DFT results

r2SCAN+rVV10 gives B2 RhSc (211) a work function of 3.47 eV. r2SCAN predicts that Sc4Ra3O9 in R-3m has a density of 7.00 g/cm³, an energy above competing phases of -22 meV/atom and a cohesive energy of 6.32 eV/atom. r2SCAN predicts that Co4LaB (0001) in P6/mmm has a surface energy of 1.80 J/m2. HSE06 predicts that Ca3Ga2N4 in C2/c has a computed least direct gap of 3.17 eV. r2SCAN predicts that Pd6LaTe2 in I4mm has a magnetic moment of 0.00 μB/atom. HSE06 predicts that BaBi2O4 in C2/m has a computed least direct gap of 3.74 eV and a computed band gap with spin-orbit coupling of 3.57 eV. r2SCAN+rVV10 gives interstitial F in HgSb2 in P-3m1 a binding energy of one added F atom of 2.20 eV, a volume that one added F atom takes up of 27.9 Å³ and a change of the cell's net moment with one F atom added of 0.00 μB. r2SCAN gives ScAl3 in P63/mmc a formation energy of -0.43 eV/atom. Experimentally, ScAl3 (L12 ordered cubic, Pm-3m) has a formation enthalpy of -174 kJ/mol, or -0.451 eV/atom (300 K). r2SCAN predicts that Ga2NiSm in Cmmm has a formation energy of -0.70 eV/atom. HSE06 gives Gd3Ga5O12 garnet a formation energy of -2.62 eV/atom. r2SCAN gives Sn2TiO4 in P4_2/mbc a volume of 15.4 Å³/atom. r2SCAN predicts that brownmillerite-type AlMnCa2O5 has a bulk modulus of 143 GPa. RPBE gives Cu3BaO4 (001) in Cmmm (remark: relaxed again to a volume 9% larger than its try's) an adsorption energy of O by RPBE of 1.71 eV, an adsorption energy of OH by RPBE of -0.06 eV and an adsorption energy of O less that of OH by RPBE of 1.77 eV. r2SCAN predicts that GaNbGe in Fdd2 has a volume of 16.3 Å³/atom. PBEsol gives PbCuTm in P6_3mc a formation energy of -0.41 eV/atom. r2SCAN gives Au3Ni in P4/mmm a largest atomic moment of 0.60 μB, a magnetisation of 0.00 T, a size of the spin polarisation at Fermi level of 0.00 % and a lead of parallel spins over the best other order of -21 meV per magnetic atom.